formula, space group, system, theory, remark, calculated Eg [eV], expt.
Ca6N2PAs, P4/mmm, -, PBE0@PBE, -, 2.4, -
Cd2BaPAs, P4mm, -, PBEsol, -, 0.2, -
Ga6NP5, C222, +1.2% biaxial strain in the (001) plane, PBE, -, 0.7, -
PtTaS4, -, nanosheet, RPBE+SOC, -, 0.0, -
Ta2NaLiO6, P4/mmm, -, LAK, -, 3.0, -
In3Al2GaSe6, -, "sheet, +2.25% uniaxial strain along a shortest lattice vector", HSE06@PBE, -, 2.2, -
ordered GeS0.5Se0.5, -, "nanosheet, +2% uniaxial strain in its plane, at right angles to a shortest lattice vector", GLLB-SC, -, 1.8, -
VAsCl, P3m1, -, LDA, -, 0.0, -
GaInSc2O6, P-3m1, -1.5% uniaxial strain along [11-20], PBE, -, 2.0, -
Bi3Sn2Ag3Au7, P3m1, at 6 GPa, PBE, -, 0.0, -
Sn6Fe3Mo3Zr, Cmm2, -, AM05, -, 0.0, -
ordered Ge0.2Si0.8C, I-4m2, on the lattice of SnSi4C5, PBEsol, -, 1.3, -
SnCdO2, P4mm, -, HSE06@PBE, "doubtful: the step to a band edge, which was taken from another method's bands, may not hold here", 1.2, -
SnOS, P213, -, HSE06@PBE, -, 0.8, -
ZrSiO4, I41md, -, LDA, doubtful, 2.9, ZrSiO4 (phase not stated): band gap = 6.5 eV
Ta2W2GeSi7, Imm2, -, PBE, -, 0.0, -
SnIn2Cd3O8, Cm, -, WC, doubtful: the gap is so narrow that the bands may be crossed or inverted, 0.1, -
GaAl2N3, Immm, -, PBE+D3(BJ), -, 2.5, "GaAl2N3 (alloy, P63mc): band gap = 4.87 eV (film, optical transmittance and reflectance)"
ordered Ge1.5Si1.5N4, C2, -2% uniaxial strain along [001], PBEsol, -, 2.9, -
Y2Sr2CP2, P-6m2, -, r2SCAN, -, 0.0, -
In2ClBr, -, "sheet, +3% biaxial strain in its plane", WC, -, 2.4, -
K3Cl2I, P-6m2, at 4 GPa, GW (G0W0@LDA), -, 5.6, -
Al5GaN6, P3m1, on the lattice of InAl5N6, HSE06, -, 4.3, -
Sn2Ge3SiN8, Cm, "+2.4% uniaxial strain along [001], other dimensions held", HSE06@PBE, -, 2.0, -
CdCsF2I, Pmmm, +1% biaxial strain in the (001) plane, PBE0@PBE, -, 3.9, -
LiH, Fm-3m, -, GW (G0W0@LDA), -, 4.6, -
Pb3Si5, P3m1, +4.5% shear strain between [11-20] and [1-100], LDA, -, 0.0, -
rhombohedral Sb, R-3m, +0.75% biaxial strain in the (0001) plane, WC, -, 0.0, unstrained Sb (amorphous): band gap = 0.1 eV
AlGaNi8Y2, Cmmm, +0.5% biaxial strain in the (010) plane, PBEsol, -, 0.0, -
GaAl2P2As, P3m1, -, GW (G0W0@PBE), -, 1.8, -
SiC, C2/c, -, RPBE, doubtful: so small a gap may close between the k-points, 0.1, "SiC (α, P63mc): band gap = 3.0 eV (300 K)"
GeSiO4, Cmmm, +3% biaxial strain in the (001) plane, PBEsol+D3(BJ), -, 2.5, -